Computed values

compound  space group  system  method  remark  result  experiment
Pt2Hg3Se2Te3  C2/m  -  r2SCAN  -  calculated density 10.43 g/cm3; mean distance to the closest neighbouring atom 2.727 Å; lattice parameter a 14.64 Å; b lattice parameter 3.896 Å; cell length c 10.07 Å; conventional unit-cell parameter β 121.8 deg  -
Cs2Te5  C2/m  -  r2SCAN  -  ΔE_f -0.69 eV per atom  -
BaOsF6  R-3m  -  r2SCAN+D3(BJ)-ATM  doubtful  hole effective mass (harmonic mean over directions) 7.865 m_0  -
NaSe4U  R-3m, No. 166  -  LDA  -  mean atomic volume 23.9 Å^3/atom  -
InN3SbSc3  P3m1, No. 156  -  rev-vdW-DF2  -  DOS near E_F (about ±0.2 eV) 0.279 states/eV per atom  -
Cu9NiPt2  Cmmm, No. 65  biaxial ε_∥ = +3%, (001) plane  PBEsol  -  mean atomic volume 12.0 Å^3/atom  -
ordered NiGe0.5Si0.5  P21, No. 4  -  r2SCAN  -  ΔE_f -0.21 eV per atom  -
Ru2Ta  P6422, No. 181  -  PET-MAD-S 1.6 (machine-learned potential)  -  elastic stiffness constant C11 299.7 GPa; elastic stiffness constant C12 185.3 GPa; elastic stiffness constant C13 158.9 GPa; elastic stiffness constant C33 451.4 GPa; elastic stiffness constant C44 -141.3 GPa  -
BaHg2P2  P-3m1, No. 164  -  PBEsol  -  computed E_g 0.00 eV  -
β-brass (CuZn)  Pm-3m, No. 221  biaxial ε_∥ = +0.75%, (111) plane  WC  -  DOS near E_F (about ±0.2 eV) 0.245 states/eV per atom; mean Fermi velocity ⟨v_F⟩ 12.96 10⁵ m/s; elastic strain energy 0.715 meV/atom; mean in-plane stress (negative in compression) 1.964 GPa  -
6R-tantalum disulphide  -  biaxial ε_∥ = -4.5%, (0001) plane  r2SCAN+D3(BJ)  -  mean atomic volume 17.8 Å^3/atom  unstrained TaS2 (Fmm2): volume 35.06 Å³/atom (diffraction)
Ca2O8Pb3  C2/m, No. 12  -  SevenNet-l3i5 (machine-learned potential)  -  lowest zone-center optical phonon frequency (negative if imaginary) 71.58 1/cm  -
SSeW3  Cmcm, No. 63  -  LDA  doubtful: it includes the strain energy of another functional's geometry  ΔE_f -0.05 eV per atom  -
AlMo8NiTi2  P-1, No. 2  -  r2SCAN+rVV10  -  mean atomic volume 15.1 Å^3/atom  -
SnZnTe2  P3m1  -  BEEF-vdW  -  ΔE_f -0.28 eV per atom  -
AlCuRu  Imma, No. 74  uniaxial ε_[001] = +1%, ε_⊥ = 0  r2SCAN  -  DOS near E_F (about ±0.2 eV) 0.532 states/eV per atom; spin polarization P close to the Fermi level -28.04 %; largest atomic spin magnetic moment 1.021 Bohr magnetons; elastic strain energy 1.234 meV/atom; uniaxial stress (+ tensile, − compressive) 3.190 GPa  -